Computed values

A neutral Zn-on-Mg antisite (site 2 of 2) in Mg6ZnAl [P3m1] (72-atom cell) was studied in optB88-vdW, where its density of states within about 0.4 eV of the Fermi level equals 0.370 states/eV per atom. full-Heusler Co₂FeSi was studied in DFT (LDA), where its density of states within about 0.4 eV of the Fermi level equals 1.269 states/eV per atom, its spin polarisation near the Fermi level equals -65.68 % and its largest spin moment on one atom equals 2.563 μB. As measured, Co2FeSi (Fm-3m) has an ordered moment of 2.6 μB (L2_1 full Heusler, for Fe, 300 K, XMCD at L2). Substitutional platinum on the palladium site (Pt_Pd) in orthorhombic LaCoPdP₂ [Cmme, orthorhombic] (1 out of 6) was studied in DFT-PBEsol, where its density of states within about 0.4 eV of the Fermi level equals 0.459 states/eV per atom. Within TPSS, substitutional palladium on the tantalum site (Pd_Ta) (6-fold site) in Ta₄AlC₃ MAX phase (12.5% Pd substitution) is found to have a density of states within about 0.4 eV of the Fermi level of 0.291 states/eV per atom. orthorhombic SrPtCuGa₂ [Cmme, orthorhombic] was studied in DFT-PBEsol, where its density of states within about 0.4 eV of the Fermi level equals 0.468 states/eV per atom. A neutral W vacancy (site 1 of 3) in Ta6W5Ru [Immm] (24-atom cell) was studied in r2SCAN+SOC, where its density of states within about 0.4 eV of the Fermi level equals 0.649 states/eV per atom. Within r2SCAN+D3(BJ)-ATM, substitutional cesium on the barium site (Cs_Ba) in tetragonal BaRhIrSn₂ [I4̄m2, tetragonal] (1 out of 5) is found to have a density of states within about 0.4 eV of the Fermi level of 0.354 states/eV per atom. A neutral vacancy on the germanium sublattice (V_Ge) in hexagonal Mn₅FeGe₃ [P6₃/mcm, hexagonal] (36-atom supercell) was studied in DFT-r2SCAN, where its density of states within about 0.4 eV of the Fermi level equals 0.589 states/eV per atom, its spin polarisation near the Fermi level equals -37.62 %, its net spin moment of the cell equals 78.82 μB and its largest spin moment on one atom equals 3.686 μB. tetragonal CoPdNi₄ [P4mm, tetragonal] was studied in DFT-r2SCAN, where its density of states within about 0.4 eV of the Fermi level equals 1.078 states/eV per atom, its spin polarisation near the Fermi level equals -71.68 %, its shear modulus (Hill average) equals 92.73 GPa, its Young's modulus (Hill average) equals 242.3 GPa, its elastic constant C11 equals 375.8 GPa and its elastic constant C12 equals 96.20 GPa. Y3NiIn2Ga3 [P31m] was studied in DFT-HSE06, where its density of states within about 0.4 eV of the Fermi level equals 0.291 states/eV per atom. Within DFT-PBEsol, Zr substituting for In in Nb3In [Pm-3n] (1 in 8) is found to have a density of states within about 0.4 eV of the Fermi level of 1.172 states/eV per atom. Within DFT-r2SCAN, substitutional gold on the platinum site (Au_Pt) in hexagonal Pt₂B [P6₃/mmc, hexagonal] (1 out of 16) is found to have a density of states within about 0.4 eV of the Fermi level of 0.435 states/eV per atom. As substituting for Sn in Nb6IrSn [Pm-3] (1 in 4) was studied in DFT-PBEsol, where its density of states within about 0.4 eV of the Fermi level equals 1.023 states/eV per atom. Within r2SCAN+SOC, a neutral vacancy on the antimony sublattice (V_Sb) in tetragonal BaNi₂SnSb [P4/nmm, tetragonal] (30-atom supercell) is found to have a density of states within about 0.4 eV of the Fermi level of 0.590 states/eV per atom. tetragonal ZrAgZn₂ [P4/mmm, tetragonal] was studied in mBEEF, where its density of states within about 0.4 eV of the Fermi level equals 0.532 states/eV per atom. tetragonal La₅Cu₄P₄O₄Cl₂ [I4/mmm, tetragonal] was studied in DFT-HSE06, where its density of states within about 0.4 eV of the Fermi level equals 0.141 states/eV per atom.